We ran DFT (r2SCAN) on V2CuO6 (P-1) (biaxially strained by -2.4% in the (001) plane, cell otherwise fixed) and found that its highest spin moment of any atom is 0.658 Bohr magnetons, its strain energy per atom is 8.321 meV/atom and its ⟨σ_∥⟩ (tension positive) is -4.707 GPa. Experimentally, V2CuO6 (P-1) has an ordered moment of 0.72 μB (for Cu, assuming one of two possible magnetic structures, extrapolated to 0 K, by neutron diffraction, on a powder).
When MnFe2Cd (P4/mmm) is calculated with DFT (r2SCAN), the second-order elastic constant C12 is 86.79 GPa, the second-order elastic constant C13 is 77.14 GPa, the second-order elastic constant C33 is 139.9 GPa, the second-order elastic constant C44 is 59.29 GPa, the highest spin moment of any atom is 3.785 Bohr magnetons and the orbital part of the moment on the most strongly magnetic element is -0.004 Bohr magnetons.
We ran DFT (r2SCAN) on CrMgRbF6 (P312) (remark: without LO-TO splitting) and found that its highest-frequency Γ mode without LO–TO splitting is 564 cm⁻¹.
When MgPSe3 (R-3) is calculated with rev-vdW-DF2, the theoretical bandgap is 1.97 eV.
We ran MS2 on K2SrCdSb2 (P-4m2) (on the lattice of Rb2SrCdSb2) (remark: doubtful) and found that its harmonic average of the effective mass of holes over crystal directions is 0.316 mₑ.
When beta-PbO (Pbcm) (at p = 4 GPa) is calculated with GLLB-SC, the theoretical bandgap is 3.56 eV. As measured, PbO (orthorhombic, Pbcm) at ambient pressure has a band gap of 2.7 eV (indirect).
We ran DFT (PBEsol) on CaTaNbIr3 (I4/mmm) and found that its bulk elastic modulus is 154 GPa.
When WC-type ZrTe (+3% [1-100] uniaxial strain, lateral dimensions fixed) is calculated with hybrid DFT (HSE06) (remark: doubtful: the average over energy may be far from the value at the Fermi level itself, and can even change the other way), the average DOS within approximately ±0.2 eV of the Fermi level is 0.113 states/eV per atom.
We ran DFT (r2SCAN) on Pt5La2Si2 (P4/mmm) (remark: doubtful) and found that its average DOS within approximately ±0.2 eV of the Fermi level is 0.390 states/eV per atom.
We ran DFT (PBEsol) on CoNiAs (P-62m) and found that its average DOS within approximately ±0.2 eV of the Fermi level is 0.763 states/eV per atom.
We ran DFT (PBEsol) on SnNi4U (F-43m) and found that its unit-cell parameter a is 6.945 angstrom, its ρ is 11.73 g/cm3 and its average distance from each atom to its closest neighbor is 2.591 angstrom. Experiment gives it a = 6.984 Å (MgCu4Sn type).
When Fe2MoB4 (Immm) ((001)-plane biaxial strain: -1%) is calculated with DFT (PBEsol), the average DOS within approximately ±0.2 eV of the Fermi level is 0.528 states/eV per atom, the spin polarization near the Fermi level is -61.67 %, the highest spin moment of any atom is 0.720 Bohr magnetons, the strain energy per atom is 3.364 meV/atom and the ⟨σ_∥⟩ (tension positive) is -6.654 GPa.